DFT results

Formula & Space group & System & measured & Theory & Remark & Result \\
\hline
CuAu-I AlGaAs2 & - & - & - & DFT (PBE) & - & volumetric mass density 4.327 g/cm^3; nearest-neighbor distance averaged over all atoms 2.483 angstrom; length of lattice vector a 4.061 angstrom; unit-cell parameter c 5.737 angstrom; ⟨d⟩ from the Al site to its 4 NNs 2.481 angstrom \\
Ni2SeS & P-6m2 & - & - & MACE-MPA-0 (machine-learned potential) & - & incompressibility 119 GPa \\
Ca2Zn2S3Se & P3m1 & - & - & SCAN & - & formation energy from the elements -1.44 eV/atom \\
YInAlN3 (yttrium indium aluminum nitride) & Imm2 & under 8 GPa pressure & - & HSE06@PBE & - & computed direct gap E_g,dir 2.696 eV \\
Pt3Zn3Sn2 intermetallic & Pmm2 & - & - & DFT (PBEsol) & - & formation energy from the elements -0.31 eV/atom \\
Ni3In5Sn3Sb (nickel indium tin antimonide) & Amm2 & - & - & DFT-LDA & - & DOS within ~0.4 eV of E_F 0.419 states/eV per atom \\
Mg4Al6O12S & I-43m & - & - & DFT (PBE) & without LO-TO splitting & ω_max(Γ) 814 1/cm \\
In2AuBi intermetallic & F-43m & constrained to the Li2AuBi lattice & - & PBE+D3(BJ) & doubtful & average v_F 8.268 10⁵ m/s \\
Rb2NaFeF6 (rubidium sodium iron fluoride) & Fm-3m & - & - & DFT (PBE) & - & largest local spin magnetic moment μ_spin 4.152 μ_B \\
InAl3C3 & P-6m2 & +1% uniaxial strain along [0001] & - & r2SCAN meta-GGA & - & computed band gap 0.00 eV \\
β-TiPt & - & - & - & PW91 & doubtful & average v_F 3.806 10⁵ m/s \\
Co2CuAl intermetallic & P-6m2 & constrained to the Co2AgAl lattice & - & DFT (PBE) & - & nearest-neighbor distance averaged over all atoms 2.595 angstrom; ⟨d⟩ from the Cu site to its 12 NNs 2.685 angstrom \\
YSc3InN5 (yttrium scandium indium nitride) & R3m & - & - & SevenNet-0 (machine-learned potential) & - & formation energy from the elements -1.45 eV/atom \\
Li2SrSnS4 (lithium strontium tin sulfide) & I-42m & uniaxially strained by +2.4% along [100] & unstrained Li2SrSnS4 (I-42m): volume 21.94 Å³/atom (296 K, diffraction) & DFT (PBEsol) & - & volume per atom 21.8 A^3/atom \\
InGaAl2O6 & R3 & +3% uniaxial strain along [11-20] & - & DFT (PBEsol) & - & conduction-band effective mass 0.30 m₀ \\
SrPbHf2O6 (strontium lead hafnium oxide) & Amm2 & uniaxially strained by -2.4% along [010] & - & GW (G0W0 from PBE) & - & computed band gap 4.49 eV \\